Calculated properties

compound	symmetry	functional	result	measured
C4H9Br2NO2	P212121, #19	r²SCAN+rVV10 shifted to the HSE06 gap	onset of direct absorption at 1 per μm 5.67 eV; calculated onset above band gap 0.02 eV; onset of direct absorption at 10 per μm 6.95 eV; direct absorption at 589 nm 0.00 per μm; efficiency of an ideal solar cell 0.5 μm thick by direct absorption 0.0 %	-
ordered Hf1.5Zr0.5Cu	P4mm, #99	DFT-r2SCAN	field gradient Vzz (Zr) -2.43 ×10²¹ V/m²; field gradient's asymmetry (Zr) 0.00; quadrupole coupling size (Zr) 10.3 MHz; highest NQR line (Zr) 3.10 MHz	-
Sc2VCo3	P63/mmc, #194	DFT-r2SCAN	wavelength (dip in reflectance) 740 nm; reflectance (dip in reflectance) 56 %	-
YCrPoO6	P-31c, #163	r²SCAN shifted to the HSE06 gap	calculated onset above band gap 0.11 eV; onset of direct absorption at 10 per μm 2.26 eV; direct absorption at 589 nm 2.8 per μm; efficiency of an ideal solar cell 0.5 μm thick by direct absorption 18.5 %	-
Cs2PtI6	Fm-3m, #225	r²SCAN+rVV10	calculated band gap 0.56 eV	band gap 1.3 eV (powder, experimental gap)
V6Mn5Fe	Immm, #71	DFT-r2SCAN	magnetisation 0.14 T; spin polarisation at Fermi level -1 %	-
MnWO4	Cmcm, #63	r²SCAN+U	electron mass (along a) 5.6 m_e; electron mass (along b) 6.0 m_e; electron mass (along c) 8.8 m_e	-
Na3Y2(BO3)3	Amm2, #38	DFT-r2SCAN	nearest neighbours (B–O) 1.36 Å; nearest neighbours (Na–O) 2.29 Å; nearest neighbours (Y–O) 2.31 Å	-
Hf2NbTe	P4/mmm, #123	DFT-r2SCAN	permittivity at 633 nm (ε1) -2.4; permittivity at 633 nm (ε2) 23	-
Sr2AgIn12	P4/nbm, #125	DFT-r2SCAN	states at the Fermi level per eV per atom of its element (Sr 4d) 0.35; states at the Fermi level per eV per atom of its element (Ag 4d) 0.048; states at the Fermi level per eV per atom of its element (In 5s) 0.071; states at the Fermi level per eV per atom of its element (In 5p) 0.30	-
Ruddlesden-Popper Sr3Co2O7	-	r²SCAN+U	site moments (Co) 2.49 μB	-
PdAuZnAl	P4mm, #99	DFT-r2SCAN	nearest neighbours (Pd–Al) 2.60 Å; nearest neighbours (Pd–Zn) 2.68 Å; nearest neighbours (Au–Al) 2.73 Å	-